Calculated properties

formula; space group; system; theory; calculated E_g [eV]; expt.
AlGa3As4; #8; -4.5% (010) biaxial strain, out-of-plane dimension fixed; HSE06@PBE; 1.3; Ga0.75Al0.25As (alloy, F-43m): band gap = 1.81 eV (film, 300 K, direct, reflectivity)
ScAlO3; R3c; -3.6% uniaxial strain along [0001]; MS2; 5.1; -
nickel monophosphide; #194; in the unit cell of NiAs; GGA-PBEsol; 0.0; -
SnTiSr2O6; #87; -; GGA-PBEsol; 3.1; -
Ti3Hf2N5; #166; -1.5% [0001] uniaxial strain, lateral dimensions fixed; GGA-PBE; 0.0; -
ZnTe; F-43m; -1.2% biaxial strain in the (001) plane; PBE0; 2.6; unstrained ZnTe (F-43m): band gap = 2.3 eV (300 K)
Ge2SSe; -; freestanding sheet; HSE03; 1.7; -
ZrHfC2O8; #119; at 1.5 gigapascals; GGA-PBE; 4.2; -
Sn4TaS9Se; #156; -; PBE+D3(BJ); 0.0; -
wurtzite cadmium(II) sulfide; -; -; PBE0@PBE; 2.7; band gap = 2.4 eV (bulk)
InGaN2; Cm; -; GW (G0W0 from PBE); 1.1; In0.5Ga0.5N (alloy, wurtzite, P63mc): band gap = 1.75 eV (film, 295 K, optical absorption)
hexagonal close-packed metallic silver; -; initial structure: hcp; PBE+D2; 0.0; Ag (Fm-3m): band gap = 0 eV (a metal, no gap)